Simulation summary

* intermetallic YCu (space group P6₃/mmc): MACE-MPA-0 (machine-learned potential) formation energy -0.10 eV per atom [measured: YCu (Pm-3m): formation enthalpy -39 kJ/mol]
* Hf2Pt2AlSb (space group I-42d): PET-OMAD-S (machine-learned potential) (remark: without LO-TO splitting) highest-frequency Γ mode without LO–TO splitting 313 cm^-1